Computed values

BaPbF$_2$Br$_2$ (space group P4mm) by GGA-PBEsol → V/N 22.9 A^3/atom
MgBiO$_3$ (space group R$\bar{3}$) by MACE-MPA-0 (machine-learned potential) (remark: without LO-TO splitting) → top zone-centre optical mode 551 cm⁻¹
Cd$_2$GeTe$_4$ (space group I$\bar{4}$) by WC → conduction-band effective mass 0.08 mₑ
RbKTl$_2$Br$_2$Cl$_2$ (space group P2/m) by GGA-PBEsol → transverse acoustic velocity v$_T$ in polycrystalline form 1.303 km s⁻¹, Θ$_D$ (elastic) 133.2 K
Cs$_2$TaSCl$_5$ (space group I4mm) by rev-vdW-DF2 → formation energy per atom -1.89 eV/atom
Ti$_4$CP$_2$N (space group P$\bar{3}$m1) by r2SCAN meta-GGA → V/N 12.4 A^3/atom
zinc-blende gallium(III) arsenide by DFT-LDA → V/N 22.3 A^3/atom [measured: volume = 22.59 Å³/atom (diffraction)]
In4AlSb3P2 (space group Cm), -0.5% biaxial strain in the (001) plane by GGA-PBEsol → lowest ω$_{opt}$(Γ) (< 0 if imaginary) 36.52 cm⁻¹